In6Te3SeS2 in #1
functional: HSE06+D3(BJ)
ΔH_f: -0.50 eV per atom

HgMg2O3 in #15
functional: r2SCAN
ΔH_f: -1.94 eV per atom

Al3Cu2Ir in #164
functional: rev-vdW-DF2
ΔH_f: -0.47 eV per atom

Rb2Pd3Se4 in Fmmm
functional: rev-vdW-DF2
ΔH_f: -0.68 eV per atom

VTa2N3 in #38
functional: LDA
remark: doubtful: it includes the strain energy of another functional's geometry
ΔH_f: -1.77 eV per atom

PtCo in #51
functional: LDA
ΔH_f: -0.04 eV per atom
observed: PtCo (P4/mmm): formation enthalpy = -25 kJ/mol (thermochemical compilation)

AlLuY2O6 in #148
functional: r2SCAN+D3(BJ)
remark: doubtful: it includes the strain energy of another functional's geometry
ΔH_f: -3.69 eV per atom

ordered AlTe0.75S0.25 in #8
functional: r2SCAN+D3(BJ)-ATM
ΔH_f: -0.55 eV per atom